formula  symmetry  case  functional  remark  result  experiment
Co1 Fe2 Si1  P4/mmm  -  PBE  -  D_calc 7.393 g cm⁻³; mean distance to the closest neighbouring atom 2.445 Å; unit-cell edge length a 3.458 Å; c-axis lattice parameter 3.733 Å; avg. NN distance at the Si site (12 neighbors) 2.511 Å  -
Ge1 N8 Si5  Pm  +3% biaxial strain in the (001) plane, other dimensions held  PBE+D3(BJ)  -  effective mass of electrons 0.50 m_0  -
Bi2 C1 Se1  Cm  -  PBEsol  -  mean density of states in a window of roughly ±0.2 eV centred on E_F 0.116 states/eV per atom  -
Ag1 Cu1 Sn2  Pnnm  -  SevenNet-0 (machine-learned potential)  doubtful: it relaxed to a cell whose proportions differ from the given one's by over 8%  ΔE_f 0.01 eV per atom  -
N3 Ti2 Zr1  I4/mmm  +2% biaxial strain in the (001) plane  LDA  -  volume per atom 10.4 A^3/atom  -
TbCoGa2Al2  Cmcm  -  PBE  -  ΔE_f -0.47 eV per atom  -
O6 Pb2 Sc1 Ta1  Amm2  -  PBE  -  volume per atom 14.2 A^3/atom  -
Al1 Cu2 O4 Sc1  C2/m  -  PBE+U  doubtful  orientationally averaged effective hole mass (harmonic average) 3.810 m_0  -
C1 Hf1 N2 Ti2  P3m1  +2.4% biaxial strain in the (0001) plane  PBE  -  mean density of states in a window of roughly ±0.2 eV centred on E_F 0.349 states/eV per atom  -
CsMn2P2  I4/mmm  +0.8% biaxial strain in the (001) plane  PBEsol  -  mean density of states in a window of roughly ±0.2 eV centred on E_F 0.675 states/eV per atom; spin polarisation of the electronic states near the Fermi level -67.37 %; highest spin moment of any atom 1.752 μB; ΔE vs. the undeformed cell 0.889 meV/atom; mean in-plane stress (negative in compression) 0.966 GPa  unstrained CsMn2P2 (I4/mmm): ordered moment 2.94 μB (for Mn, 3.5 K, neutron powder diffraction)
Si4 Ta1 Ti3  Pmmm  -  TPSS  -  mean density of states in a window of roughly ±0.2 eV centred on E_F 0.588 states/eV per atom  -
CuAlCl4  P2/m  +2.4% uniaxial strain along [100], other dimensions held  PBE+D4  doubtful  orientationally averaged effective hole mass (harmonic average) 4.487 m_0  -
Li1 Mg1 Pt1 Sn1  F-43m  -  r2SCAN  -  mean density of states in a window of roughly ±0.2 eV centred on E_F 0.260 states/eV per atom; Fermi-surface average of v_F 10.19 10⁵ m/s  -
Al6 Rh1 Ru2  C2/m  at 15 GPa  TPSS  doubtful  mean density of states in a window of roughly ±0.2 eV centred on E_F 0.306 states/eV per atom  -
Se1 Te3 V2  P-3m1  on the lattice of W2SeTe3  PBE+D3(BJ)  -  mean distance to the closest neighbouring atom 2.615 Å; avg. NN distance at the V site (6 neighbors) 2.634 Å  -
K2Te3  Pnma  +2.4% shear strain between [010] and [001]  PBE+D3(BJ)  -  effective mass of electrons 0.20 m_0  -
NdCo9Si4  I4/mcm  -  PBE  -  unit-cell edge length a 7.734 Å; c-axis lattice parameter 11.47 Å  a = 7.788, c = 11.509 Å (tetragonal derivative of NaZn13 type, x-ray diffraction)
Al3 In2 N5  R-3m  -  r2SCAN  -  theoretical E_g^dir 2.913 eV  -
Ge2 Pb1 Si1  P3m1  +0.75% biaxial strain in the (0001) plane  LDA  doubtful  Fermi-surface average of v_F 4.051 10⁵ m/s  -
Al2 As3 Ga2 Sb1  Cm  +0.75% biaxial strain in the (010) plane  PBE  -  ΔE vs. the undeformed cell 1.061 meV/atom; mean in-plane stress (negative in compression) 0.954 GPa  -
C5 Ge1 Si5 Sn1  Cm  -  MACE-MPA-0 (machine-learned potential)  -  lowest optical-branch frequency at the BZ center (negative for an imaginary mode) 119.7 cm⁻¹  -
orthorhombic MnCoSi  Pnma  +1.5% shear strain between [010] and [100]  PBE  -  mean distance to the closest neighbouring atom 2.336 Å; minimum first-shell distance around Mn 2.497 Å; distance from Mn to its farthest first-shell neighbor 2.762 Å  -
Cd1 Se2 Zn1  P3m1  -  SevenNet-l3i5+D3(BJ) (machine-learned potential)  -  θ_D from the mean sound velocity 182.8 K  -
Al2 Ta1 Ti1  C2/m  -1.5% uniaxial strain along [010]  LDA  -  volume per atom 15.6 A^3/atom  -